Sr(ClO2)2 (Ccce): theory against experiment

Volume
- calculated, r2SCAN+D3(BJ): 15.5 Å³/atom
- calculated, rev-vdW-DF2: 15.8 Å³/atom
- calculated, PET-OMAD-S+D3(BJ) (machine-learned potential): 15.1 Å³/atom
- calculated, r2SCAN+rVV10: 15.38 Å³/atom
- calculated, PBEsol+D3: 15.24 Å³/atom
- calculated, r²SCAN: 16.15 Å³/atom
- calculated, rVV10: 15.97 Å³/atom
- calculated, SevenNet-l3i5+D3(BJ) (machine-learned potential): 15.78 Å³/atom
- calculated, HSE06+D3: 16.46 Å³/atom
- expt.: 16.28 Å³/atom (293 K, diffraction)